DFT results

| formula | space group | case | method | remark | result | experiment |
|---|---|---|---|---|---|---|
| tetragonal Ba3HfSn2O9 | P4/mmm | - | r2SCAN meta-GGA | - | harmonic mean of the directional hole effective masses 1.808 mₑ | - |
| tetragonal Sc5GaN6 | P4/mmm | lattice parameters set to Sc5InN6 values | DFT (PBE) | - | calculated minimum direct band gap 0.175 eV | - |
| monoclinic ScMo2Cr | P2/m | under biaxial strain of -2% in the (100) plane | MACE-MPA-0 (machine-learned potential) | - | volume 15.4 Å³ per atom | - |
| orthorhombic HfZr5Ti4Si6 | Amm2 | under biaxial strain of +2% in the (001) plane | DFT (PBE) | - | volume 18.0 Å³ per atom | - |
| BaAlSi | P-6m2 | -0.5% biaxial strain in the (0001) plane | r2SCAN meta-GGA | - | electronic density of states near the Fermi level (within about 0.2 eV) 0.465 states/eV per atom; mean Fermi speed 4.899 10⁵ m/s; elastic strain energy 0.680 meV/atom; half-trace of the in-plane stress tensor (compression negative) -0.734 GPa | - |
| tetragonal CuIn2PS2 | I-4m2 | - | DFT (PBEsol) | doubtful: differences from other cells or methods may come from unequal k-meshes, smearings or other settings; without LO-TO splitting | top zone-centre optical mode 329 cm⁻¹ | - |
| rhombohedral RuNi3Si4 | R3 | - | DFT (PBEsol) | - | ΔEf -0.61 eV per atom | - |
| rhombohedral Li5NCl2 | R-3m | +0.75% uniaxial deformation along [1-100] | r2SCAN meta-GGA | - | a 3.641 Å; unit-cell parameter c 28.53 Å; density ρ 1.827 g cm⁻³; mean nearest-neighbour (NN) spacing 2.186 Å; shortest Cl–neighbor distance in the first coordination shell 2.507 Å; first-shell Cl bond distance (max.) 2.575 Å | - |
| Ba2BiTaO6 | R-3 | +2% uniaxial strain along [0001] | optB88-vdW | - | harmonic mean of the directional hole effective masses 0.436 mₑ; elastic strain energy 2.596 meV/atom; applied uniaxial stress (σ > 0 for tension) 2.478 GPa | - |
| Ga | Cmce | -2% uniaxial strain along [010] | PET-OMat-S (machine-learned potential) | - | lowest zone-center optical phonon frequency (negative if imaginary) 63.28 cm⁻¹ | - |
| SrTi2GeO6 | P4/mmm | - | MACE-MPA-0 (machine-learned potential) | - | ΔEf -2.69 eV per atom | - |
| hcp Rb | P63/mmc | - | DFT (PBE) | - | volume 91.4 Å³ per atom | Rb (Im-3m): volume = 88.14 Å³/atom (77 K, diffraction) |